Computed values

formula	space group	functional	volume at 300 K with vibrations by PBEsol [Å³ per atom]	observed
NaTmTl2	Fm-3m, cubic	PBEsol, at 300 K with vibrations	25.53	-
SrB3C3	Pm-3n	PBEsol, at 300 K with vibrations	8.23	-
LiLaI2	R-3m, rhombohedral	PBEsol, at 300 K with vibrations	28.98	-
Tm2Cd4Zn3	C2/m, monoclinic	PBEsol, at 300 K with vibrations	19.54	-
YCuSi	P6_3/mmc, hexagonal	PBEsol, at 300 K with vibrations	18.18	volume = 18.49 Å³/atom (diffraction)
Ac3Po4	I-43d, cubic	PBEsol, at 300 K with vibrations	36.99	-
BaNi2Ge2	Pnma, orthorhombic	PBEsol, at 300 K with vibrations	19.97	-
AgZn7	Fm-3m, cubic	PBEsol, at 300 K with vibrations	14.71	-
Ca4Rh6InP6	Im-3m	PBEsol, at 300 K with vibrations	16.81	-
B2 YbZn	-	PBEsol, at 300 K with vibrations	21.89	volume = 23.90 Å³/atom (diffraction)
tetragonal erbium phosphate	-	PBEsol, at 300 K with vibrations	11.67	volume = 11.73 Å³/atom (diffraction)
V14RuAs	Pm-3m	PBEsol, at 300 K with vibrations	13.06	-
Ga3Si5P2	R3m, rhombohedral	PBEsol, at 300 K with vibrations	20.46	-
PrRhTl4Pb	P4/mmm, tetragonal	PBEsol, at 300 K with vibrations	25.55	-
HfZr	P-6m2, hexagonal	PBEsol, at 300 K with vibrations	22.17	-
SrB2C6	Fmm2, orthorhombic	PBEsol, at 300 K with vibrations	12.40	-
MoAl5	P6_322, hexagonal	PBEsol, at 300 K with vibrations	15.34	volume = 15.43 Å³/atom (diffraction)
Tb2HgTl3	Cmmm, orthorhombic	PBEsol, at 300 K with vibrations	25.75	-
Y2Au2Cd	P4/mbm, tetragonal	PBEsol, at 300 K with vibrations	22.91	-
Dy3Hg3Sn2	Cmcm, orthorhombic	PBEsol, at 300 K with vibrations	24.32	-
LuNi2In	Fm-3m, cubic	PBEsol, at 300 K with vibrations	16.00	-
LiCdBi	F-43m, cubic	PBEsol, at 300 K with vibrations	26.65	-
HfTi2O	Cmmm	PBEsol, at 300 K with vibrations	14.30	-
LaPd2Ga2	P4/nmm, tetragonal	PBEsol, at 300 K with vibrations	19.33	-
Tl4Te3	I-43d, cubic	PBEsol, at 300 K with vibrations	31.72	-
PaRhPb	F-43m, cubic	PBEsol, at 300 K with vibrations	23.92	-
Zr4RuOsSi4	Cm, monoclinic	PBEsol, at 300 K with vibrations	16.81	-
Mo2CuAl5	P-4m2	PBEsol, at 300 K with vibrations	14.45	-
KAu2Si2	I4/mmm, tetragonal	PBEsol, at 300 K with vibrations	20.09	-
Mg2Ni3Si	R-3m, rhombohedral	PBEsol, at 300 K with vibrations	13.04	-
ErTaO4	P2/c	PBEsol, at 300 K with vibrations	11.96	volume = 12.17 Å³/atom (diffraction)
AuCu3-type YTl3	-	PBEsol, at 300 K with vibrations	26.03	volume = 25.71 Å³/atom (diffraction)